First-principles data

## Lu2TaNbSe8 [P2]
HSE06 results
remark: doubtful: the cell and its end members may not have kept one structure
energy relative to the composition-weighted average of LuTaSe4 and LuNbSe4 in their P2/c forms: 0.125 meV atom⁻¹

## FeSi-type RuSi [P213], -1% uniaxial strain along [110]
HSE06 results
calculated bandgap energy: 0.7 eV
measured: unstrained RuSi (P213): band gap 0.26 eV (electrical transport)

## CsBrF6 [R-3m]
r2SCAN results
volume: 19 A^3/atom
measured: CsBrF6 (R-3): volume 17.48 Å³/atom (diffraction)

## CLi2N2 [I4/mmm, #139]
LDA results
calculated bandgap energy: 3.4 eV

## HgNa2O2 [I4/mmm, #139], -0.5% uniaxial strain along [100]
PBEsol results
calculated bandgap energy: 1.7 eV

## Nb3Sb [Pm-3n], at 2 GPa
LDA results
calculated bandgap energy: 0.0 eV
measured: Nb3Sb (A15, Pm-3n) at ambient pressure: band gap 0 eV (a metal, no gap)

## Li7O6Ta [R3, #146], +1.2% biaxial strain in the (0001) plane
PET-OMat-S+D3(BJ) (machine-learned potential) results
total energy per atom referenced to zero strain: 1.478 meV atom⁻¹
mean in-plane stress σ∥ (positive = tensile): 2.152 GPa

## ordered YIn0.5Al0.5 [Amm2, #38]
PBEsol results
K0: 64 GPa

## ScTiIn [Cmcm]
HISS results
volume: 21 A^3/atom

## NbRbS2 [P-6m2, #187]
PBEsol results
electron effective mass m*: 0.78 m_e

## PSbSe [Immm, #71]
SevenNet-0 (machine-learned potential) results
remark: without LO-TO splitting
highest phonon wavenumber at q = 0 (without LO–TO splitting): 351 cm^-1

## BiFeO3 [Pm, #6]
r2SCAN results
remark: not the ground state
formation energy: -1.4 eV/atom